Cu3Si (space group Cmmm) by DFT (PBEsol) -> total EPC strength λ 0.336, electron mean free path λ (300 K) 13.19 nm
BaMgMoO6Sr (space group F-43m) by r2SCAN+D3(BJ) -> conduction-band effective mass 1.11 m_e
1T-TaSe2 (space group P-3m1) by HSE06+D3(BJ) -> density of states within about 0.2 eV of the Fermi energy 0.374 states/eV per atom, average Fermi velocity 7.121 10⁵ m/s
CsGaHg2Se4 (space group I222) by r2SCAN+D4 -> harmonic mean of the directional hole effective masses 1.523 m_e
BNi2 (space group I4/mcm), at 8 GPa by DFT-LDA -> V/N 8.1 Å^3/atom; vs observed: BNi2 (I4/mcm) at ambient pressure: volume = 8.82 Å³/atom (diffraction)
GdO4V (space group P4/nbm) by PBEsol+U -> magnetic moment per atom 1.17 μB/atom
O3PSc (space group R3m) by DFT (PBEsol) -> average high-frequency dielectric constant 3.830, direction-averaged n(0) 1.957, n_e − n_o -0.144
GaLa3O (space group Pm-3m) by r2SCAN meta-GGA (remark: without LO-TO splitting) -> top zone-centre optical mode 366 cm-1
H6Na2Pd (space group Fm-3m), +1% uniaxial strain along [001] by optB88-vdW -> theoretical direct gap E_g,dir 3.683 eV
As2CuNi (space group P-3m1) by r2SCAN meta-GGA -> lowest optical-branch frequency at the BZ center (negative for an imaginary mode) 100.0 cm-1
CsF4TlZn (space group I4mm), +2% uniaxial strain along [001] by optB88-vdW -> theoretical electronic band gap 4.19 eV
Al3Co2W (space group P4/mmm) by r2SCAN meta-GGA -> ΔE_f -0.33 eV per atom